Compound  Space group  Case  observed  Theory  Remark  Calculated bandgap [eV]
NbRhNi  Amm2, #38  (100) slab, 5.8 Å film  -  DFT-PBEsol  -  0.00
Zr4Al  I4/m  (001) surface, 8.5 Å film  -  DFT-HSE06  -  0.00
Sr₃As₂  P3̄m1, #164  (0001) slab, 20.2 Å film  -  DFT-HSE06  -  1.52
MgNiIn  Pnma, #62  (100) slab, 17.0 Å film  -  DFT-r2SCAN  -  0.00
Zr₃RhCo₂Ga₃  P6̄2m, #189  (101̄0) slab, 18.0 Å film  -  HSEsol  -  0.00
MgSiPAs  Cc, #9  (010) slab, 16.5 Å film  -  DFT-HSE06  -  1.67
RbNaCdO₂  C2/c, #15  (001) slab, 7.2 Å film  -  DFT-HSE06  -  2.54
MnRhTe  F-43m  (110) surface, 10.7 Å film  -  DFT-PBEsol  -  0.00
Cd3Zn2S2Se3  R3m  -  -  DFT-r2SCAN  -  1.10
FrPbSb  C2/m, #12  (110) slab, 8.6 Å film  -  r2SCAN+SOC  -  0.58
RbAg₃Te₂  C2/m, #12  -  -  DFT (LDA)  -  1.74
DyVO4  I41/a  -  DyVO4 (I41/amd): band gap 3.72 eV (powder, diffuse reflectance)  DFT-PBEsol  -  0.00
CsI₄  P2₁/c, #14  (001) slab, 10.2 Å film  -  DFT-r2SCAN  -  2.09
ordered Sc₀.₅Ga₀.₅N  Cm, #8  (010) slab, 8.4 Å film  -  DFT-r2SCAN  -  2.04
Cd2HgZn2Se5  R3m  -  -  SG4  doubtful: the gap is so narrow that the bands may be crossed or inverted  0.12
Zr₂Sn₂S₇Se  Pm, #6  nanosheet, 1 layer  -  HSE06+D3  -  1.16